Formula & Symmetry & Case & Theory & Remark & Highest Γ-point phonon frequency [cm-1] & experiment \\
\hline
SiO$_2$ & I4$_1$/amd & uniaxial [100] strain of -2.4% & DFT-PBE & without LO-TO splitting & 973 & unstrained SiO2 (rutile (stishovite), P42/mnm): highest zone-centre phonon 967 cm⁻¹ (Raman scattering) \\
Ga$_3$PNSb & Imm2 & - & PET-OMat-S (machine-learned potential) & without LO-TO splitting & 416 & - \\
HfSSe & P3m1 & -3% biaxial strain in the (0001) plane & DFT (LDA) & without LO-TO splitting & 322 & - \\
KAsSiO & R3m & - & MACE-MPA-0 (machine-learned potential) & doubtful: it relaxed to a cell whose proportions differ from the given one's by over 8%; without LO-TO splitting & 1082 & - \\
Sb$_2$Te$_3$ & - & 2D sheet, uniaxial ε = -0.8% along the shortest lattice translation & DFT-PBE & without LO-TO splitting & 171 & - \\
CdZnGa4O8 & C2/m & - & DFT-PBE & without LO-TO splitting & 646 & - \\
SnSi$_5$ & P3m1 & - & GFN1-xTB (tight binding) & without LO-TO splitting & 468 & - \\
Ba$_3$RhTaO$_7$ & I4mm & - & MACE-MPA-0 (machine-learned potential) & without LO-TO splitting & 619 & - \\
Hf$_2$SnSiO$_8$ & I-4m2 & - & SevenNet-l3i5 (machine-learned potential) & without LO-TO splitting & 912 & - \\
AuAsP$_2$S$_7$ & C2 & - & SevenNet-l3i5+D3(BJ) (machine-learned potential) & without LO-TO splitting & 695 & - \\
2H-WSe2 & P63/mmc & -0.8% uniaxial strain along [1-100] & GFN1-xTB (tight binding) & without LO-TO splitting & 312 & unstrained WSe2 (P63/mmc): highest zone-centre phonon 310 cm⁻¹ (resonant Raman scattering) \\
Al$_4$PAs$_3$ & R3m & - & PET-OMat-S+D3(BJ) (machine-learned potential) & without LO-TO splitting & 441 & - \\
WTaGe$_2$Si$_2$ & P4mm & - & MACE-MPA-0 (machine-learned potential) & without LO-TO splitting & 305 & - \\
Pd$_3$Al & Pm-3m & - & DFT-PBEsol & without LO-TO splitting & 240 & - \\
AlB$_2$N$_3$ & Fmm2 & P = 1 GPa & r²SCAN+rVV10 & without LO-TO splitting & 1228 & - \\
Ba$_5$Cl$_2$Br$_8$ & P4/n & - & DFT-PBEsol & without LO-TO splitting & 183 & - \\
cubic BaZrO$_3$ & Pm-3m & +1.2% (110) biaxial strain & DFT-PBE & without LO-TO splitting & 464 & unstrained BaZrO3 (cubic perovskite, Pm-3m): highest zone-centre phonon 516 cm⁻¹ (single crystal, infrared reflectivity with Kramers-Kronig analysis) \\
Ta$_2$O$_5$ & I4/mmm & - & DFT-PBEsol & without LO-TO splitting & 1044 & - \\
ottemannite Sn2S3 & Pnma & +3% biaxial strain in the (010) plane & rVV10 & without LO-TO splitting & 289 & - \\
hexagonal diamond Si & P6$_3$/mmc & +1.2% (0001) biaxial strain & SCC-DFTB (tight binding) & without LO-TO splitting & 503 & unstrained Si (4-layer polytype, P63/mmc): highest zone-centre phonon 516 cm⁻¹ (powder, Raman at room temperature) \\
delafossite LaCuO$_2$ & R-3m & - & DFT-PBE & without LO-TO splitting & 621 & highest zone-centre phonon 652 cm⁻¹ (3-layer polytype, powder, Raman) \\
YSc$_2$GaN$_4$ & I4/mmm & - & DFT-PBE & without LO-TO splitting & 507 & - \\
Co$_2$Pd$_3$Si$_{10}$ & I4/mmm & - & SevenNet-l3i5 (machine-learned potential) & doubtful: it relaxed to a cell whose proportions differ from the given one's by over 8%; without LO-TO splitting & 394 & - \\
WVO$_4$ & P2$_1$/c & - & MACE-MPA-0 (machine-learned potential) & without LO-TO splitting & 647 & - \\
CaGa$_2$P$_2$ & P6$_3$/mmc & P = 3 GPa & PET-OMAD-S (machine-learned potential) & without LO-TO splitting & 323 & - \\
cubic CdSe & F-43m & uniaxial [001] strain of +3% & PET-OMat-S (machine-learned potential) & without LO-TO splitting & 156 & unstrained CdSe (zincblende, F-43m): zone-centre TO phonon 169 cm⁻¹ (300 K) \\
Ga2AlAs3 & Imm2 & +3% uniaxial strain along [010] & PET-OMAD-S (machine-learned potential) & without LO-TO splitting & 340 & - \\
Sr2ZrPbO6 & P4mm & - & SevenNet-0 (machine-learned potential) & without LO-TO splitting & 702 & - \\
cubic BaCl$_2$ & - & uniaxial [001] strain of +0.5% & DFT-PBEsol & without LO-TO splitting & 164 & - \\
tetragonal perovskite BaTiO$_3$ & - & - & DFT-PBE & without LO-TO splitting & 572 & highest zone-centre phonon 515 cm⁻¹ (single crystal, Raman) \\
LuScAl$_2$O$_6$ & Imm2 & in the unit cell of LaScAl$_2$O$_6$ & DFT-PBEsol & without LO-TO splitting & 692 & - \\
Ti$_2$NbNiSi$_8$ & Pmm2 & - & PET-OMat-S (machine-learned potential) & without LO-TO splitting & 440 & - \\